Computed values

formula  space group  case  theory  remark  result  experimental value
AlAs4In5P2  #99  -  HSE06  doubtful: it includes the strain energy of another functional's geometry  E_f -0.1 eV per atom  -
C2H7NS  #9  -  rVV10  -  hole eff. mass (directional harmonic avg.) 1.330 m0  -
SSe3V2  #25  -  HSE06+D3(BJ)  doubtful: it includes the strain energy of another functional's geometry  E_f -0.9 eV per atom  -
HgGeTe  P3m1  -  rVV10  -  bulk modulus B0 22 GPa  -
C8H5ClN4  #2  -  HSE06+D3(BJ)  -  cell volume per atom 11 Å3/atom  volume = 11.48 Å³/atom (187 K, diffraction)
Cr2Co2C  R-3m  -  GGA-PBEsol  -  magnetic moment 0.5 μB/atom  -
BaO7Sc4  #31  in the unit cell of BaGa4O7  mBJ  -  calculated direct gap Eg,dir 5.282 eV  -
Hf2InN  P63/mmc  -  TPSS  -  DOS near EF (about ±0.2 eV) 0.359 states/eV per atom  -
C26H26S2  #2  at 3 GPa  LDA  -  calculated energy gap 2.1 eV  -
MgO4Zn3  #6  [001] axis strained uniaxially by -0.75%  PET-OMat-S (machine-learned potential)  -  cell volume per atom 12 Å3/atom  -
In7Te10  #155  +0.75% (0001) biaxial strain  GGA-PBEsol  -  cell volume per atom 36 Å3/atom  unstrained In7Te10 (R32): volume = 35.52 Å³/atom (diffraction)
LuFeNO  P4/mmm  spins parallel  AM05  -  DOS near EF (about ±0.4 eV) 0.624 states/eV per atom; spin polarization near EF -76.05 %; max. atomic spin moment ms 3.379 Bohr magnetons  -